Calculations on V (space group Im-3m) with r2SCAN+rVV10 yield a density of 6.43 g/cc, a cohesive energy of the solid of 4.93 eV atom⁻¹ and a density of states at the Fermi level of 1.651 per eV per atom. Experiment gives it a density of 6.09 g/cm³ (bcc, 293 K) and a cohesive energy of 123 kcal/mol (298 K).

Calculations on orthorhombic BiCaPd (space group Pnma, No. 62) with r2SCAN+rVV10 yield an atomic volume of 23.8 Å³/atom.

With r²SCAN, we obtain for cubic Li₃NbS₄ (space group P-43m, No. 215) an atomic volume of 28.0 Å³/atom.

Calculations on Pd13Ga5 (space group C2/m) with r²SCAN yield a shear modulus of 53 GPa and a modulus of elasticity in tension of 144 GPa.

With r²SCAN, we obtain for a neutral oxygen monovacancy (VO) in spinel CoGa₂O₄ (O-rich limit) an E_f of 5.37 eV.

With r²SCAN, we obtain for tetragonal Co₄Fe₃ (space group I4/mmm, No. 139) a net spin moment of 2.29 μ_B/atom.

Calculations on NdRh2P (space group Cmcm) with r²SCAN (remark: 4f moments left out) yield a net spin moment of 0.00 μ_B/atom.

Calculations on the (211) surface of TiNi4As2 (space group P42/mnm) with RPBE yield a DFT (RPBE) adsorption energy for H* of -0.54 eV, a DFT (RPBE) adsorption energy for N* of -0.51 eV and a hydrogen adsorption energy minus nitrogen adsorption energy calculated with the RPBE functional of -0.03 eV.

Calculations on cubic AsIn₂₇P₂₆ (space group F-43m, No. 216) with r²SCAN yield an optical dielectric constant calculated with r2SCAN of 9.70.

Calculations on orthorhombic AsInSe (space group Pbam, No. 55) with r2SCAN+rVV10 yield a density of 5.51 g/cc, a decomposition energy (negative if stable) of 21 meV per atom and a cohesive energy of the solid of 3.24 eV atom⁻¹.

Calculations on an orthorhombic Al₅Hf₂Ni₃(100) slab (space group Cmc2₁, No. 36) (treated as non-magnetic) with r²SCAN yield a surface formation energy of 2.12 J m-2.

Calculations on orthorhombic SSb₃Sc₄ (space group Cmmm, No. 65) with r2SCAN+rVV10 yield a density of 5.15 g/cc, a decomposition energy (negative if stable) of 60 meV per atom, a cohesive energy of the solid of 4.87 eV atom⁻¹ and a density of states at the Fermi level of 0.29 per eV per atom.

Calculations on a monoclinic InSb₃Se₆(10-2) slab (space group P2₁/m, No. 11) with r2SCAN+rVV10 yield a surface formation energy of 0.29 J m-2.

Calculations on tetragonal InMn₇N₂ (space group P4/mmm, No. 123) with r²SCAN yield a net spin moment of 0.26 μ_B/atom.

With r2SCAN+U, we obtain for triclinic K₂O₈V₃ (space group P-1, No. 2) a computed minimum direct band gap of 1.05 eV. As measured, K2O8V3 (P4bm) has an optical gap of 0.5 eV (in the basal plane, ab-plane reflectance with Kramers-Kronig analysis).

With r2SCANh, we obtain for B2AsP (space group I-42d) a computed minimum direct band gap of 2.05 eV, a computed energy gap including spin-orbit interaction of 1.82 eV, a density of 4.22 g/cc and a decomposition energy (negative if stable) of 11 meV per atom.

With r²SCAN, we obtain for a trigonal P₂SrZn₂(01-11) slab (space group P-3m1, No. 164) an IP of 3.74 eV. In the lab, P2SrZn2 (P-3m1) shows an ionisation energy of 5 eV (powder, photoelectron yield spectroscopy).

With r2SCAN+rVV10, we obtain for a rhombohedral B₂CaHfO₆(10-14) slab (space group R-3, No. 148) (atoms: as cut) a semi-local DFT ionization potential (IP) of 7.41 eV and a depth of the conduction band minimum below the vacuum level in semilocal DFT of 1.69 eV.

Calculations on a rhodium dopant on a silicon site (RhSi) in 2H-CSi (space group P6₃mc, No. 186) with the study of a defect (r2SCAN, against HSE06's band edges) yield a defect formation enthalpy at mid-gap EF under the growth conditions most favourable to the defect of 5.02 eV.

With HSE06, we obtain for fergusonite O₄TaY (space group C2/c, No. 15) a net spin moment of 0.00 μ_B/atom.

Calculations on orthorhombic SbZn with r2SCANh yield a computed minimum direct band gap of 1.06 eV, a computed energy gap including spin-orbit interaction of 0.71 eV, a density of 6.37 g/cc and a decomposition energy (negative if stable) of 2 meV per atom. Experimentally, it has a band gap of 0.56 eV (298 K, from conductivity slope or optical absorption edge, not stated which) and a density of 6.384 g/cm³ (orthorhombic, specific gravity).

Calculations on Mg2SnGeP4 (space group I-4) with r²SCAN yield an atomic volume of 23.5 Å³/atom.

With BEEF-vdW, on RPBE's structures, we obtain for an orthorhombic B₄Mo₃Nb(211) slab (space group Amm2, No. 38) a H adsorption energy (BEEF-vdW) of -0.41 eV, a BEEF-vdW-computed energy of adsorption for CO of -1.48 eV and a ΔE_H* − ΔE_CO* (BEEF-vdW) of 1.07 eV.

Calculations on LuY15Ge16O56 (space group R-3m) with r²SCAN yield an atomic volume of 11.1 Å³/atom.